* Sr₂Ag₄Ga₂SnSi [C2]: r²SCAN+D3(BJ)-ATM (remark: doubtful: the cell and its end members may not have kept one structure) energy of mixing from SrAg2GaSn and SrAg2GaSi in the Imm2 structure -3.638 meV/atom
* In₂O₃ [Pnnm]: DFT (PBEsol) shear modulus (Hill average) 18.94 GPa, Young's modulus (Hill average) 53.81 GPa, Poisson's ratio (Hill average) 0.421, longitudinal speed of sound in a polycrystal 5.159 km/s, transverse speed of sound in a polycrystal 1.907 km/s; vs experiment: In2O3 (phase not stated): Young's modulus = 160.03 GPa (film, 298 K, crystallised by plasma bombardment at -800 V bias, on glass, 30 nm indentation depth, nanoindentation)
* Ag₃Pt [I4/mmm]: rMS-RPBEl energy of formation 0.04 eV/atom
* Ir₂SnGeSe₈ [P1̄]: r²SCAN+D3(BJ) mean distance from Ge to its 6 nearest neighbours 2.590 Å
* In₇N₂P₄As [R3m]: MACE-MPA-0 (machine-learned potential) elastic constant C44 21.84 GPa, Poisson's ratio (Hill average) 0.333, Vickers hardness (empirical estimate) 3.970 GPa, longitudinal speed of sound in a polycrystal 4.519 km/s, transverse speed of sound in a polycrystal 2.262 km/s, elastic Debye temperature 262.6 K
* Ta2Mn2Ir3Rh [Fmmm]: DFT (PBEsol) density 16.99 g/cm³, mean distance to the nearest neighbour 2.695 Å, lattice constant a 7.498 Å, lattice constant b 7.746 Å, lattice constant c 7.748 Å, mean distance from Ir to its 12 nearest neighbours 2.710 Å
* Fe₂Ni₃Au [P4/mmm]: SevenNet-l3i5 (machine-learned potential) bulk modulus 191 GPa
* SrSbPO₆ [P312]: DFT (PBEsol) elastic constant C33 139.5 GPa, elastic constant C44 46.63 GPa, Poisson's ratio (Hill average) 0.288, longitudinal speed of sound in a polycrystal 6.398 km/s, transverse speed of sound in a polycrystal 3.491 km/s, elastic Debye temperature 496.6 K
* In₂Ga₂S₅Se [C2], -1.5% uniaxial strain along [100]: MACE-MPA-0 (machine-learned potential) energy relative to the unstrained cell 0.954 meV/atom, uniaxial stress, positive in tension -0.962 GPa
* V₂Mn [I4/mmm], -0.5% biaxial strain in the (110) plane: PET-OMat-S (machine-learned potential) volume 12.3 Å³/atom
* LaSF [P63/mmc]: r²SCAN-L volume 19.4 Å³/atom; vs experiment: LaSF (P4/nmm): volume = 19.09 Å³/atom (diffraction)
* Cu3Te2 [P4mm]: MS1 calculated band gap 0.00 eV
* Cs₂LiAuF₆ [I4/mmm], +6.75% shear strain between [110] and [001]: MACE-MPA-0 (machine-learned potential) energy relative to the unstrained cell 3.114 meV/atom, shear stress 0.748 GPa
* VTl2F4 [I4/mmm]: DFT (r2SCAN) volume 17.1 Å³/atom
* ZrRu₄Ga₃ [P4/mmm]: r²SCAN+rVV10 energy of formation -0.52 eV/atom
* Hf₂As₃S [P4mm]: MACE-MPA-0 (machine-learned potential) bulk modulus 117 GPa
* AgCo₄Sn [F4̄3m]: DFT (r2SCAN) net moment 1.27 μB/atom
* Na₂BF₅ [I4₁/amd]: DSH calculated band gap 13.80 eV
* Zr₂CS [R3m]: DFT (PBEsol) (remark: without LO-TO splitting) top optical phonon 577 cm-1
* CaCu₂Al [P6₃/mmc]: DFT (PBEsol) volume 18.8 Å³/atom
* InGa3Al2P6 [Pmm2]: GFN1-xTB (tight binding) elastic Debye temperature 379.4 K
* Sc₅GaN₆ [P2/m]: hybrid DFT (HSE06) calculated band gap 1.35 eV
* Pb₂SnSSe₂ [P3̄m1]: DFT (PBEsol) (remark: without LO-TO splitting) top optical phonon 202 cm-1
* LiZn2GaMg [I-4m2]: r²SCAN+SOC energy of formation -0.01 eV/atom